Crystal; Symmetry; Case; Theory; Remark; Result; experimental value
Al4Sb2AsP; P-42m; -; PBEsol; -; cell volume per atom 25.2 Å3/atom; -
Cr1 Na1 S2; P-3m1; -; PBEsol; -; largest atomic spin magnetic moment 2.715 μB; Cr1 Na1 S2 (R-3m): ordered moment 2.48 μB (for Cr, powder neutron diffraction)
β-Ge3N4; P63/m; neutral N vacancy (site 2 of 2), 28-atom cell, Ge-rich; BLYP+D3; doubtful: it includes the strain energy of another functional's geometry; E_form 2.47 eV; -
3C-SiC; F-43m; Al on the Si site (AlSi), 1 in 27; PBEsol; -; "lattice parameter along the a axis 4.376 angstrom; avg. dopant–NN distance (4 neighbors) 1.980 angstrom; lattice volume change on a per-atom basis 0.609 %"; -
tetragonal WSi2; I4/mmm; (001) surface, 7.9 Å film; PW91; -; density of states N(E) averaged over approximately E_F ± 0.2 eV 0.614 states/eV per atom; -
Ge1 S1 Sn1 Te1; R3m; -; PBEsol; -; lowest optical phonon frequency at Γ (imaginary shown as negative) 73.00 1/cm; -
La1 Pd2 Sb2; P4/nmm; Pb on the Sb site (PbSb) (4-fold site), 25% Pb; r²SCAN; -; "lattice parameter along the a axis 4.590 angstrom; cell length c 11.04 angstrom; avg. dopant–NN distance (4 neighbors) 2.756 angstrom; lattice volume change on a per-atom basis 1.160 %"; -
Al5 Ni2; R-3m; (11-20) face, 7.1 Å film; r²SCAN; -; electron work function 4.33 eV; -
La1 O1 S1; Cmce; -; LDA; -; cell volume per atom 18.6 Å3/atom; volume 19.43 Å³/atom (diffraction)
gamma-SnF2; P41212; (001) face, 8.2 Å film; PBEsol; -; "mean nearest-neighbour distance 2.074 angstrom; distance between the top and bottom atomic planes of the slab 7.002 angstrom; minimum interatomic distance 2.071 angstrom"; -
ordered Ta0.5Nb0.5; Pm-3m; -; WC; doubtful: it includes the strain energy of another functional's geometry; ΔE_mix vs. Im-3m Ta and Im-3m Nb -1.269 meV/atom; -
O10 Pd1 Pt1 Se4; P-1; -; rVV10; doubtful; hole effective mass (harmonic mean over directions) 1.579 m_0; -
orthorhombic CuSe2; -; (100) face, 5.0 Å film; PBEsol; -; electron work function 5.09 eV; -
Se2 W1; -; two-dimensional structure; PBEsol; -; ionisation energy 5.14 eV; -
ordered W0.75Mo0.25Se2; P-6m2; neutral Se on the W site (SeW) (site 2 of 2), 36-atom cell; rev-vdW-DF2; -; "average nearest-neighbor outward relaxation at the defect site 0.138 angstrom; largest host-atom relaxation distance 0.188 angstrom"; -
Cr2 O4 V1; Fd-3m; -; TPSS; -; "density of states N(E) averaged over approximately E_F ± 0.4 eV 0.446 states/eV per atom; spin polarization P close to the Fermi level 44.80 %; largest atomic spin magnetic moment 3.004 μB"; -
NaCl-type ScC; -; (001) face, 4.6 Å film; BLYP; -; electron work function 3.98 eV; -
Al1 As1 Ga2 P2; Imm2; -; PBE; -; hole effective mass (harmonic mean over directions) 0.216 m_0; -
α-SnO; P4/nmm; -; rev-vdW-DF2; -; cell volume per atom 17.9 Å3/atom; volume 17.48 Å³/atom (diffraction)
Rh; Fm-3m; neutral N interstitial defect (N_i), 27-atom cell, from the pure elements; PET-OMat-S (machine-learned potential); -; E_form 1.43 eV; -
Janus SnSSe; P3m1; two-dimensional structure, 2 layers; HSE06@PBE; -; calculated minimum vertical band gap 1.880 eV; -
C2 Mo1 Si1; P63mc; (11-20) face, 4.7 Å film; r²SCAN; -; electron work function 4.72 eV; -
paratellurite (TeO2); -; (001) face, 9.3 Å film; r²SCAN; -; calculated energy band gap 2.71 eV; bulk TeO2 (α, P41212): optical gap 3.75 eV
Cs3 F1 S1; Pm-3m; -; PBEsol; -; cell volume per atom 34.4 Å3/atom; -